Calculated properties

LDA predicts that Mg substituting for As (next to 6 Te) in As2Te3 in C2/m, monoclinic (1/12 substitution) (remark: doubtful: it includes the strain energy of another functional's geometry) has a substitution energy of -1.3 eV.
PBEsol gives Nb2W3Mo2 in C2/m a density of states within about 0.2 eV of the Fermi level of 0.453 states/eV per atom.
revTPSS predicts that a neutral In vacancy defect (site 1 of 2) in Al2InN3 in Cm, monoclinic (36-atom supercell) has a net spin moment of the cell of 3 μB and a largest spin moment on one atom of 0.463 μB.
PBEsol gives a neutral La vacancy defect in ThCr2Si2-type Co2LaP2 (25-atom supercell) a density of states within about 0.4 eV of the Fermi level of 0.782 states/eV per atom, a spin polarisation near the Fermi level of 12.70 %, a net spin moment of the cell of 3.311 μB and a largest spin moment on one atom of 0.323 μB.
r2SCAN predicts that Ti2ZrHf2N5 in C2/m, monoclinic has a volume of 11 Å³/atom.
vdW-DF-cx gives a nanosheet of SnPbSe3 in R3m, rhombohedral (3-layer slab) (remark: doubtful) a work function of 5.8 eV.
PBE predicts that Nb3Ba2KO9 in P-3m1, trigonal has a density of states within about 0.4 eV of the Fermi level of 0.201 states/eV per atom.
PBEsol predicts that a (001)-oriented γ-SnF2 surface in P4_12_12, tetragonal (d_slab = 8.2 Å) has a mean distance to the nearest neighbour of 2.087 Å, a distance between the film's outermost nuclei of 6.901 Å and a shortest distance between two atoms of 2.083 Å.
r2SCAN predicts that S substituting for N (3-fold site) in GaB2N3 in Imm2, orthorhombic (1/15 substitution) has a lattice constant a of 2.771 Å, a lattice constant b of 8.350 Å, a lattice constant c of 4.067 Å, a mean distance from the doped site to its 3 nearest neighbours of 1.938 Å and a change in volume per atom of 5.101 %.
EAM (force field) gives NiPtCoFe in Pmm2, orthorhombic a shear modulus (Hill average) of 51.23 GPa, a Young's modulus (Hill average) of 140.5 GPa, a Poisson's ratio (Hill average) of 0.371, a longitudinal speed of sound in a polycrystal of 4.370 km/s, a transverse speed of sound in a polycrystal of 1.977 km/s and an elastic Debye temperature of 292.6 K.
LDA predicts that a (11-20)-oriented ordered Ge0.75Si0.25 surface in R3m, rhombohedral (slab thickness 7.9 Å, H-passivated) has an electron affinity of 3.5 eV.
PBE gives GeSi2N4 in I-42d, tetragonal a lattice constant a of 6.587 Å, a lattice constant c of 6.684 Å, a density of 4.233 g/cm³, a mean distance to the nearest neighbour of 1.769 Å and a mean distance from Ge to its 4 nearest neighbours of 1.867 Å.
PBE predicts that HfZrTiSiO8 in I-4m2 has a mean electron mass of 1.73 m_e.
PBEsol gives a (11-20)-oriented Ti2WZrC4 surface in R-3m, rhombohedral (d_slab = 6.2 Å) a mean distance to the nearest neighbour of 2.046 Å, a distance between the film's outermost nuclei of 4.767 Å and a shortest distance between two atoms of 1.996 Å.
HSE06@PBE gives a nanosheet of ordered MoS1.5Se0.5 in C2/m, monoclinic (2-layer slab) a computed band gap of 1.8 eV. Experiment gives MoS1.5Se0.5 (alloy, P63/mmc) an optical gap of 1.79 eV (1 layer, photoluminescence).
PBE0@PBE gives a (10-10)-oriented AlN surface (d_slab = 10.8 Å) an electron affinity of 2.4 eV. When AlN (P63mc) is measured, the electron affinity is 1.9 eV.